First-principles data

crystal & symmetry & case & theory & remark & result & observed \\
\hline
orthorhombic SnMn2S4 & Cmmm & - & PBEsol & - & average volume per atom 19 Å3/atom & - \\
trigonal GaAuSe2 & P3m1 & - & r2SCAN & doubtful & average vF 3.457 10⁵ m/s & - \\
trigonal Na6S5O & P31m & under biaxial strain of -1.5% in the (0001) plane, other dimensions fixed & PBEsol & - & theoretical VBM–CBM gap 0.9 eV & - \\
monoclinic Ge2ZrTiO8 & P2 & -1.5% (001) biaxial strain & r2SCAN & - & E_strained − E_unstrained 4.853 meV/atom; mean in-plane stress σ∥ (positive = tensile) -4.229 GPa & - \\
trigonal GeSi3C3Sn & P3m1 & P = 9 GPa & GFN1-xTB (tight binding) & - & average volume per atom 13 Å3/atom & - \\
tetragonal Fe2Li2PAs & P4mm & ferromagnetic (100) planes stacked antiferromagnetically & PBEsol & - & total magnetic moment per atom 0.0 μB/atom & - \\
tetragonal technetium dioxide & P4_2/mnm & - & PBEsol & - & a-axis lattice constant 4.785 angstrom; c lattice constant 2.717 angstrom; mass density 6.935 g/cc; average nearest-neighbor distance ⟨dNN⟩ 1.921 angstrom & TcO2 (P21/c): density = 6.9 g/cm³ \\
monoclinic germanium oxide & C2/c & - & PBEsol+D3(BJ) & - & me* 0.54 mₑ & - \\
Ge2ZrTiO6 & R3m & -1.2% uniaxial strain along [0001] & optB88-vdW & - & theoretical minimum vertical band gap 2.764 eV & - \\
tetragonal Zr3HfSe8 & P-4m2 & P = 1 GPa & PBE0@PBE & doubtful: the step to a band edge, which was taken from another method's bands, may not hold here & theoretical minimum vertical band gap 1.884 eV & - \\
spinel hafnium(IV) nitride & - & - & HSE06@PBE & - & theoretical VBM–CBM gap 2.0 eV & Hf3N4 (I-43d): band gap = 1.8 eV (at an unstated temperature, by x-ray absorption and emission) \\
monoclinic ScMgTe2I & P2/m & - & PBEsol & - & average nearest-neighbor distance at the 4-coordinate Sc site 2.960 angstrom & - \\
tetragonal HZO & I-4m2 & - & PBEsol & - & average volume per atom 14 Å3/atom & - \\
trigonal VWHfC3 & P3m1 & - & PBE & - & E_f -0.4 eV atom⁻¹ & - \\
monoclinic AlInTe3 & Cm & - & rSCAN & doubtful: it includes the strain energy of another functional's geometry & E_f -0.4 eV atom⁻¹ & - \\
tetragonal Sn2PbBaO6 & P4/mmm & -0.8% (001) biaxial strain & SevenNet-0 (machine-learned potential) & - & E_strained − E_unstrained 1.689 meV/atom; mean in-plane stress σ∥ (positive = tensile) -2.397 GPa & - \\